Computed values

DFT (PBEsol) gives AgSbTeSe (space group R3m) an average volume per atom of 24.8 A^3/atom.
AM05 predicts that SnO2 (space group P63/mmc) has an average volume per atom of 28.8 A^3/atom. Experimentally, SnO2 (P42/mnm) has a volume of 11.91 Å³/atom (diffraction).
LAK predicts that Ba₂ZrSnO₆ (space group P4/mmm) (+3.6% biaxial strain in the (110) plane) has an average volume per atom of 15.6 A^3/atom.
PET-MAD-S 1.6 (machine-learned potential) predicts that MoCoB (space group Pnma) has an average volume per atom of 10.1 A^3/atom. In experiments on it, the volume is 10.26 Å³/atom (diffraction).
DFT-LDA gives NaCl-type SnSe an average volume per atom of 25.5 A^3/atom. When it is measured, the volume is 27.27 Å³/atom (diffraction).
DFT (PBE) predicts that SnSi₂ (space group I4/mmm) has an average volume per atom of 19.6 A^3/atom.
DFT (PBE) predicts that LiTaS₃ (space group R3c) has an average volume per atom of 19.4 A^3/atom.
DFT-LDA predicts that ordered Si₀.₅Ge₀.₂₅Sn₀.₂₅ (space group P6̄m2) (+2.4% biaxial strain in the (0001) plane) has an average volume per atom of 24.3 A^3/atom.
DFT (PBE) predicts that Al₄NPSb₂ (space group R3m) has an average volume per atom of 22.4 A^3/atom.
DFT (PBEsol) gives Ta₂NbWC₄ (space group R3m) an average volume per atom of 10.8 A^3/atom.
DFT (PBEsol) predicts that Sc₂Sn₂O₇ (space group Fd3̄m) (at 6 GPa) has an average volume per atom of 11.3 A^3/atom.
PET-MAD-S 1.6 (machine-learned potential) gives Sc₂Ta₂GaAs (space group F222) (-1.6% biaxial strain in the (010) plane) an average volume per atom of 17.5 A^3/atom.